When strontium nickel fluoride (SrNiF<sub>6</sub>) in R-3 is calculated with HSE06, the volume is 12 Å³/atom. When SrNiF6 (R-3m) is measured, the volume is 12.02 Å³/atom (diffraction).

We ran r2SCAN+rVV10 on ordered In<sub>0.5</sub>Ga<sub>0.5</sub>Sb<sub>2</sub> in C2/m and found that its computed band gap is 0.0 eV.

When Ga3CrTe6 in P-31m is calculated with HSE06+D3, the largest atomic moment is 3.30 μB, the magnetisation is 0.00 T and the lead of parallel spins over the best other order is -1 meV per magnetic atom.

When intermetallic TaFe<sub>3</sub> in P4/mmm is calculated with r2SCAN with spin-orbit coupling in second variation, the orbital moment of the most magnetic atom in r2SCAN is 0.060 μB.

We ran r2SCAN on tantalum chromium carbide (TaCrC) in P4/nmm and found that its volume is 12 Å³/atom.

We ran r2SCAN on intermetallic Ag<sub>2</sub>ZrGa in Cmcm (ISPIN = 1) and found that its formation energy is -0.3 eV/atom.

We ran r2SCAN on lithium strontium chromium selenide (Li<sub>2</sub>SrCr<sub>2</sub>Se<sub>5</sub>) in P1 (remark: the magnetic order is undecided) and found that its net magnetic moment is 0.6 μB/atom.

When indium chromium bromide (InCrBr<sub>7</sub>) in P-1 is calculated with r2SCAN+U+rVV10, the formation energy is -0.9 eV/atom.

We ran r2SCAN+rVV10 on bismuth cobalt aluminum oxide (Bi<sub>2</sub>CoAlO<sub>6</sub>) in R3 and found that its net magnetic moment is 0.0 μB/atom.

When mercury tungsten iodide (HgWI<sub>6</sub>) in P-1 is calculated with r2SCAN+rVV10, the volume is 40 Å³/atom.

We ran r2SCAN on inverse Heusler Mn<sub>2</sub>CoSi and found that its formation energy is -0.3 eV/atom.

We ran r2SCAN+U on NiIr2O5 in Cmcm and found that its largest atomic moment is 1.66 μB, its magnetisation is 0.00 T, its size of the spin polarisation at Fermi level is 0.00 % and its lead of parallel spins over the best other order is -134 meV per magnetic atom.

We ran r2SCAN on sodium tin osmium oxide (Na<sub>2</sub>SnOsO<sub>6</sub>) in P2<sub>1</sub>/c and found that its net magnetic moment is 0.2 μB/atom.

We ran r2SCAN+U on vanadium oxide (V<sub>3</sub>O<sub>4</sub>) in C2/c and found that its bulk modulus is 187 GPa.

We ran r2SCAN+rVV10 on V<sub>4</sub>PoTe<sub>3</sub> in Pmm2 and found that its net magnetic moment is 0.0 μB/atom.

When MoO in P-4m2 is calculated with r2SCAN+U, the density is 7.30 g/cm³, the energy above competing phases is 426 meV/atom and the states at Fermi level is 0.27 per eV per atom.